CsCoCl3 (P63/mmc) | GGA-PBEsol | lattice parameter along the a axis: 7.128 Å | c lattice constant: 5.781 Å; vs experiment: a = 7.202, c = 6.032 Å (diffraction)
Pb5S4Se (I4/m) | r²SCAN | lattice parameter along the a axis: 9.513 Å | c lattice constant: 6.017 Å | ρ: 7.582 g cm⁻³ | mean nearest-neighbour distance: 2.975 Å | minimum distance between any two atoms: 2.967 Å
NpSi2 (C2/c), Ca substituting for Np, 1 in 8 | GGA-PBEsol | lattice parameter along the a axis: 5.515 Å | b-axis lattice constant: 5.510 Å | c lattice constant: 7.527 Å | doped-site bond distance d_avg, averaged over the 12 nearest neighbours: 3.031 Å | lattice volume change on a per-atom basis: 1.008 %
HfPt5Al (P4/mmm), nickel substitutional on platinum (11-fold site), 1 in 20 | r²SCAN | lattice parameter along the a axis: 3.983 Å | c lattice constant: 7.058 Å | doped-site bond distance d_avg, averaged over the 11 nearest neighbours: 2.746 Å | lattice volume change on a per-atom basis: -0.842 %
Ru3RhAl4 (P4/mmm) | r²SCAN | lattice parameter along the a axis: 2.976 Å | c lattice constant: 11.96 Å
Mg3Y3Cu2Zn (P31m), nickel substitutional on copper, 1 in 6 | r²SCAN | lattice parameter along the a axis: 7.481 Å | c lattice constant: 4.009 Å | doped-site bond distance d_avg, averaged over the 9 nearest neighbours: 2.922 Å | lattice volume change on a per-atom basis: -0.696 %
epsilon-iron monosilicide (P2_13), bismuth substitutional on silicon, 1 in 16 | GGA-PBEsol | lattice parameter along the a axis: 4.462 Å | doped-site bond distance d_avg, averaged over the 13 nearest neighbours: 2.670 Å | lattice volume change on a per-atom basis: 4.027 %
Ba4Fe3PbO12 (Im-3m) | r²SCAN | lattice parameter along the a axis: 8.055 Å
Ni5Si3 (P6_3/mcm), vanadium substitutional on nickel (8-fold site), 1 in 20 | r²SCAN | lattice parameter along the a axis: 6.663 Å | c lattice constant: 4.710 Å | doped-site bond distance d_avg, averaged over the 8 nearest neighbours: 2.400 Å | lattice volume change on a per-atom basis: 1.827 %
Co5Pt3Pd2 (P4/mmm), gold substitutional on cobalt (next to 4 Co, 4 Pd and 4 Pt), 20% Au | r²SCAN | lattice parameter along the a axis: 2.699 Å | c lattice constant: 19.06 Å | doped-site bond distance d_avg, averaged over the 12 nearest neighbours: 2.847 Å | lattice volume change on a per-atom basis: 4.599 %
Si2GeSn (Ama2) | r²SCAN | lattice parameter along the a axis: 4.047 Å | b-axis lattice constant: 11.61 Å | c lattice constant: 8.234 Å | ρ: 4.247 g cm⁻³ | mean nearest-neighbour distance: 2.459 Å | d_min (non-H atoms only): 2.435 Å
Ba4Ni (Fdd2) | r²SCAN | lattice parameter along the a axis: 14.93 Å | b-axis lattice constant: 15.21 Å | c lattice constant: 9.159 Å
zinc tantalate (Imm2) | HSE | lattice parameter along the a axis: 5.616 Å | b-axis lattice constant: 7.486 Å | c lattice constant: 5.162 Å | ρ: 8.008 g cm⁻³ | mean nearest-neighbour distance: 1.937 Å | minimum distance between any two atoms: 1.915 Å
In3AlSb4 (R3m), tellurium substitutional on antimony (site 4 of 4), 1 in 16 | r²SCAN | lattice parameter along the a axis: 4.591 Å | c lattice constant: 44.91 Å | doped-site bond distance d_avg, averaged over the 4 nearest neighbours: 2.939 Å | lattice volume change on a per-atom basis: 1.331 %
CdHg3SeTe3 (Amm2) | r²SCAN | lattice parameter along the a axis: 4.575 Å | b-axis lattice constant: 9.151 Å | c lattice constant: 12.94 Å
TiPdTe4 (P-3m1), tin substitutional on titanium, 1 in 4 | r²SCAN+rVV10 | lattice parameter along the a axis: 4.026 Å | c lattice constant: 11.54 Å | doped-site bond distance d_avg, averaged over the 6 nearest neighbours: 2.952 Å | lattice volume change on a per-atom basis: 1.818 %
Sr2SbSnP (P-1), As substituting for Sb, 1 in 6 | HSE | lattice parameter along the a axis: 4.414 Å | b-axis lattice constant: 7.077 Å | c lattice constant: 11.09 Å | doped-site bond distance d_avg, averaged over the 2 nearest neighbours: 2.711 Å | lattice volume change on a per-atom basis: -1.280 %
B2 NiMn (Pm-3m), Pb substituting for Ni, 1 in 16 | r²SCAN | lattice parameter along the a axis: 2.958 Å | doped-site bond distance d_avg, averaged over the 8 nearest neighbours: 2.692 Å | lattice volume change on a per-atom basis: 4.012 %
VCr3 (P4/mmm) | r²SCAN | lattice parameter along the a axis: 4.046 Å | c lattice constant: 2.862 Å
AgZn2Ga (R3m), In substituting for Zn (site 1 of 2), 12.5% In | r²SCAN | lattice parameter along the a axis: 2.965 Å | c lattice constant: 26.06 Å | doped-site bond distance d_avg, averaged over the 12 nearest neighbours: 2.910 Å | lattice volume change on a per-atom basis: 4.412 %
BaGe7P12 (R-3), lead substitutional on germanium (6-fold site), 14.3% Pb | HSE | lattice parameter along the a axis: 12.90 Å | c lattice constant: 9.363 Å | doped-site bond distance d_avg, averaged over the 6 nearest neighbours: 2.764 Å | lattice volume change on a per-atom basis: 3.595 %
Hf8Ga2C3N3 (P-3m1) | r²SCAN | lattice parameter along the a axis: 3.257 Å | c lattice constant: 24.25 Å
Ba3SeF3 (R-3), antimony substitutional on selenium, 1 in 4 | r²SCAN | lattice parameter along the a axis: 7.787 Å | c lattice constant: 22.82 Å | doped-site bond distance d_avg, averaged over the 6 nearest neighbours: 3.344 Å | lattice volume change on a per-atom basis: 2.349 %
Ti10Si7 (P-31m), arsenic substitutional on silicon (12-fold site), 1 in 14 | r²SCAN | lattice parameter along the a axis: 7.559 Å | c lattice constant: 5.220 Å | doped-site bond distance d_avg, averaged over the 12 nearest neighbours: 2.808 Å | lattice volume change on a per-atom basis: 0.125 %